YInN₂ (P3m1, #156) by DFT (PBEsol) (remark: doubtful) => hole mass (harmonic mean over directions) 2.255 m_e
TaV₂N₃ (P31m, #157) by r²SCAN+SOC => density of states within about 0.4 eV of the Fermi level 0.487 states/eV per atom
rhombohedral MoS₂, at 1 GPa by PET-MAD-S 1.6+D3(BJ) (machine-learned potential) => volume 17 Å³ per atom; vs expt.: MoS2 (R3m) at ambient pressure: volume = 17.68 Å³/atom (diffraction)
Cr₄Ni (Fmmm, #69) by hybrid DFT (HSE06) => density of states within about 0.4 eV of the Fermi level 0.587 states/eV per atom
Nb5RuCN5 (P3m1) by DFT (r2SCAN) => volume 11 Å³ per atom
Pt₃Ni₂Au (P4/mmm, #123), at 5 GPa by DFT (r2SCAN) => density of states within about 0.2 eV of the Fermi level 0.822 states/eV per atom, spin polarisation near the Fermi level -58.39 %, largest spin moment on one atom 1.004 μB
K₂Mg₂Si₂O₇ (P-31m, #162), at 1.5 GPa by hybrid DFT (HSE06) (remark: without LO-TO splitting) => highest zone-center phonon 948 cm⁻¹
MgAg₄Sn (F-43m, #216), on the lattice of MgCu4Sn by MACE-MPA-0 (machine-learned potential) (remark: without LO-TO splitting) => highest zone-center phonon 449 cm⁻¹
inverse perovskite La₃InN by DFT (r2SCAN) => Poisson's ratio (Hill average) 0.231, longitudinal speed of sound in a polycrystal 4.423 km/s, transverse speed of sound in a polycrystal 2.615 km/s, elastic Debye temperature 287.1 K
YZrGe (P4/nmm, #129) by hybrid DFT (HSE06) => theoretical band gap 0.0 eV
BeCdGeS₃O (P1, #1) by MACE-MPA-0 (machine-learned potential) => volume 19 Å³ per atom
La₂InNiB₂N₂ (P-4m2, #115) by DFT (r2SCAN) => volume 15 Å³ per atom
Hg₂Cd₂SeTe₃ (Fmm2, #42) by DFT (r2SCAN) => density 6.681 g/cm³, mean distance to the nearest neighbour 2.745 Å, lattice constant a 9.149 Å, lattice constant b 9.164 Å, lattice constant c 12.90 Å, mean distance from the Hg site to its 4 nearest neighbours 2.808 Å
AgZnSO₄F (C2/c, #15) by SevenNet-l3i5 (machine-learned potential) => lowest optical phonon at the zone centre (negative if imaginary) 14.64 cm⁻¹
Hf₃TiCN₃ (P4/mmm, #123) by DFT (LDA) => formation energy -1.9 eV per atom
As3PTe6 (Pm) by r²SCAN+D3(BJ) (remark: doubtful: the cells may differ in a second way, such as a distortion that only some of them made, so their differences needn't come from the stated change) => volume 28 Å³ per atom
ScInSb₂S₆ (R3m, #160), -3% biaxial strain in the (0001) plane by PBE0 => theoretical smallest direct gap 1.870 eV
CaInMnF6 (P312) by BLYP => magnetic moment 0.4 μB per atom
ZrNbAs (P4/nmm, #129) by DFT (r2SCAN) => volume 18 Å³ per atom
PbAgBi (P6₃mc, #186) by HISS => theoretical band gap 0.0 eV
Sr₂AuSb (Amm2, #38) by DFT (LDA) => theoretical band gap 0.0 eV
ordered ZnS₀.₂₅Se₀.₇₅ (P3m1, #156), -1.5% biaxial strain in the (0001) plane by DFT (r2SCAN) => volume 21 Å³ per atom
HfNbRuZn (I4/mmm, #139), +3.38% shear strain between [001] and [110] by hybrid DFT (HSE06) => lowest optical phonon at the zone centre (negative if imaginary) 98.79 cm⁻¹
Zn₃S₂Te (P3m1, #156) by DFT (PBEsol) (remark: doubtful: the gap is so narrow that the bands may be inverted) => electron effective mass 0.11 electron masses